Computed values

DFT-r2SCAN run on TaTi₂MgN₅ (No. 8) finished: total magnetic moment per atom = 0.00 Bohr magnetons per atom
DFT-HSE06 run on SrCsCl₃ (No. 74) finished: calculated band gap = 6.61 eV
r²SCAN+U run on CsMn3O6 (Cm) finished: largest atomic magnetic moment = 3.36 Bohr magnetons, magnetisation μ0M = 0.00 T, energy change from FM to the most stable non-FM ordering = -8 meV per magnetic atom
r²SCAN+D4 run on N₂Se₂S₄O₄ (No. 1) finished: total magnetic moment per atom = 0.00 Bohr magnetons per atom
DFT-r2SCAN run on AlIrCoFe (No. 99) finished: enthalpy of formation = -0.58 eV atom⁻¹
DFT-r2SCAN run on NiMn2S3 (P63/mcm) finished: maximum spin polarization of the current over all directions = 0.0 %, maximum altermagnetic splitting ΔE_max = 0.00 eV, average altermagnetic spin splitting = 0.000 eV, altermagnetic (AM) stabilisation energy ΔE = min(E_non-AM) − min(EAM) = -11.8 meV per magnetic atom
DFT-HSE06 run on CrAgS₂ (No. 160) finished: calculated direct gap Eg^dir = 2.57 eV
r²SCAN+rVV10 run on CuLuEuSe₃ (No. 63) finished: volumetric mass density = 7.63 g/cm3, energy above the convex hull of competing phases = -24 meV per atom, cohesive energy (E_coh) = 4.95 eV atom⁻¹
DFT-r2SCAN run on MgRa₂TeO₆ (No. 186) finished: volumetric mass density = 7.86 g/cm3, energy above the convex hull of competing phases = 16 meV per atom, cohesive energy (E_coh) = 4.81 eV atom⁻¹
vdW-DF-cx run on NbSe₂ (No. 194) finished: E_exf per unit area = 29.6 meV/Å^2, depth of the highest occupied state below the vacuum level in an isolated layer = 5.64 eV, 2D magnetization M2D of a freestanding layer = 0 μB per nm², calculated band gap increase from bulk to freestanding monolayer = 0.00 eV, vacuum level offset ΔE_vac between the two sides of an isolated layer = 0.00 eV
DFT-HSE06 run on Pt₂KSe₃ (No. 166) finished: calculated band gap = 1.57 eV
DFT-r2SCAN run on W₅Ge₃ (No. 140) finished: enthalpy of formation = 0.23 eV atom⁻¹
DFT-PBEsol run on NiV2S4 (Fd-3m) finished: total magnetic moment per atom = 0.11 Bohr magnetons per atom
DFT-r2SCAN run on Ru₃LaB₂ (No. 191) finished: bulk modulus K = 222 GPa
DFT-r2SCAN run on Co₂ClF₅ (No. 5) finished: largest atomic magnetic moment = 2.94 Bohr magnetons, magnetisation μ0M = 0.00 T, energy change from FM to the most stable non-FM ordering = -141 meV per magnetic atom
DFT-HSE06 run on MoZnN₂ (No. 186) finished: calculated direct gap Eg^dir = 2.04 eV
DFT-r2SCAN run on Pt₄La₃Ge₄ (No. 115) finished: volumetric mass density = 10.49 g/cm3, energy above the convex hull of competing phases = 42 meV per atom, cohesive energy (E_coh) = 5.64 eV atom⁻¹, density of states at the Fermi energy = 0.66 per eV per atom
the RPA on the volume (on PBEsol's orbitals) run on MgNa₂SiO₄ (No. 7) finished: RPA atomic volume = 12.71 Å3/atom [measured: volume 12.65 Å³/atom (diffraction)]
DFT-HSE06 run on orthorhombic ZnGeN₂ (No. 33) finished: atomic volume = 11.4 Å3/atom [measured: volume 11.40 Å³/atom (diffraction)]
DFT-PBE run on KSbBF₇ (No. 31) finished: volumetric mass density = 2.32 g/cm3, energy above the convex hull of competing phases = 44 meV per atom, cohesive energy (E_coh) = 4.49 eV atom⁻¹
r²SCAN+U run on WCa₃O₆ (No. 14) finished: total magnetic moment per atom = 0.00 Bohr magnetons per atom
DFT-r2SCAN run on OsCsO₄ (No. 88) finished: enthalpy of formation = -1.40 eV atom⁻¹
DFT-r2SCAN run on Heusler AlZrCu₂ finished: bulk modulus K = 141 GPa
r²SCAN+rVV10 run on UBa₃N₄ (No. 42) finished: enthalpy of formation = -1.16 eV atom⁻¹